Simulation summary

| crystal | space group | case | measured | functional | result |
|---|---|---|---|---|---|
| trigonal Zr2Nb2CN | P3m1, #156 | - | - | PBEsol+DMFT | maximum dynamically screened moment of a d shell in the paramagnetic state 0.088 μ_B; highest instantaneous on-site magnetic moment of the d electrons 1.685 μ_B; m*/m_band 1.035 |
| trigonal Fe7Al2 | P-3m1, #164 | at 3 GPa | - | CHGNet 0.3.0 (machine-learned potential) | volume per atom 11.5 Å3/atom |
| ZnCdSSe | Pmm2 | - | Cd0.5Zn0.5S0.5Se0.5 (wurtzite, P63mc): band gap 2.43 eV (film, 300 K, optical transmission) | HSE06 | computed band gap 2.02 eV |
| CrB-type HfAl | - | - | - | r2SCAN | average DOS within approximately ±0.2 eV of the Fermi level 0.514 states/eV per atom; mean magnitude of the group velocity on the Fermi surface 5.244 10⁵ m/s; direction-averaged ωp 4.744 eV; direction-averaged resistivity scaling figure of merit (ρ0λ) 13.06 10⁻¹⁶ Ω m² |
| tetragonal Sr4SnTe5 | I4/mmm, #139 | -0.75% [001] uniaxial strain | - | GW (G0W0@PBE) | computed Eg^dir 1.227 eV |
| Cs3RbS2 | P-4m2 | - | - | PBEsol | average electron effective mass 0.34 m0 |
| monoclinic Ga2Al4PNAs4 | Cm, #8 | strained +1.5% in shear between [001] and [010] | - | r2SCAN | lowest zone-center optical phonon frequency (negative if imaginary) 82.97 cm^-1 |
| monoclinic MgPb2SnS4 | P2/m, #10 | +1.2% [100] uniaxial strain | - | PBEsol | lowest zone-center optical phonon frequency (negative if imaginary) 43.24 cm^-1 |